Simulation summary

W2AlC [P63/mmc], -2.25% biaxial strain in (10-10), no Poisson relaxation
functional: HSE
frequency of the lowest Γ-point optical mode (negative values denote imaginary frequencies): 64.73 cm⁻¹

Cu2ZnIn2Se5 [Cm]
functional: r²SCAN
frequency of the lowest Γ-point optical mode (negative values denote imaginary frequencies): 42.45 cm⁻¹

RbNa2SbSeS3 [Cm], on the lattice of CsNa2SbSeS3
functional: r²SCAN
frequency of the lowest Γ-point optical mode (negative values denote imaginary frequencies): 55.91 cm⁻¹
⟨ε∞⟩: 3.612
long-wavelength index of refraction (isotropic average): 1.901

AlBNP [P3m1], +1.5% biaxial strain in the (0001) plane, other dimensions held
functional: GLLB-SC
calculated bandgap energy: 2.15 eV

Sr2RuGa [R3m]
functional: r²SCAN
density of electronic states g(E) within roughly 0.2 eV on either side of the Fermi level: 0.774 states/eV per atom
average electron speed at the Fermi level: 3.961 10⁵ m/s

CsK3Au2P2 [Pm]
functional: TASK
remark: doubtful
hole effective mass mh* harmonically averaged over directions: 2.526 m_0

ScPt2Zn2Ga2 [R-3m]
functional: LDA
density of electronic states g(E) within roughly 0.2 eV on either side of the Fermi level: 0.386 states/eV per atom

BN [F-43m], -1.2% uniaxial strain along [001]
functional: HSE
calculated direct gap Eg,dir: 10.46 eV
expt.: BN (hexagonal layered, P63/mmc): smallest direct gap 6.36 eV (film, 300 K, photocurrent excitation spectroscopy)

AuMg5 [P-62m]
functional: GGA-PBEsol
calculated bandgap energy: 0.00 eV

NiCo2Al3 [P4/mmm]
functional: HSE
volume: 11.3 Å³ per atom

Zr6PdSi2 [P-62m]
functional: PET-MAD-S 1.6 (machine-learned potential)
remark: without LO-TO splitting
ω_max(Γ): 303 cm⁻¹

SrCaPt2Ge6 [Amm2]
functional: PET-OMat-S (machine-learned potential)
bulk elastic modulus: 77 GPa

CuPtNiAl3 [P4mm]
functional: MACE-MPA-0 (machine-learned potential)
volume: 13.2 Å³ per atom

MgCd4SeTe4 [Imm2]
functional: r²SCAN
frequency of the lowest Γ-point optical mode (negative values denote imaginary frequencies): 30.34 cm⁻¹

Cu3Au-type MnPt3, (111)-plane biaxial strain: +1%
functional: PBEsol+DMFT
maximum long-time d-shell magnetic moment in the paramagnetic phase: 3.983 μ_B
largest instantaneous d-shell moment m_inst: 4.086 μ_B

Ag2B2SeTe3 [C2]
functional: r2SCAN0
calculated direct gap Eg,dir: 2.599 eV

TaNbMo2P4 [Pmm2]
functional: GGA-PBEsol
θD^el: 548.6 K

Ba2CaNbS6 [C2/m]
functional: GGA-PBEsol
bulk elastic modulus: 54 GPa

ZnAlSbTe [R3m], under uniaxial strain of +1% in the [1-100] direction
functional: r²SCAN
total energy per atom referenced to zero strain: 0.686 meV per atom
uniaxial stress (+ tensile, − compressive): 0.757 GPa

Sn3SSe3Te2 [P3m1]
functional: r2SCAN+D3(BJ)
density of electronic states g(E) within roughly 0.2 eV on either side of the Fermi level: 0.198 states/eV per atom

MnZrF6 [Fm-3m], at the lattice parameters of MnTiF6
functional: MGGAC
net magnetic moment μ: 0.63 μB/atom

SiSSe [C2/m], under an applied pressure of 2 GPa
functional: r2SCAN+D3(BJ)
volume: 23.5 Å³ per atom

TaMnIrAl [F-43m], under uniaxial strain of -0.75% in the [111] direction
functional: GGA-PBEsol
calculated bandgap energy: 0.00 eV

In5P3As2 [Imm2]
functional: r²SCAN
cell parameter a: 4.239 Å
unit-cell parameter b: 21.18 Å
length of lattice vector c: 5.975 Å
calculated density: 5.058 g cm⁻³
mean nearest-neighbour distance: 2.574 Å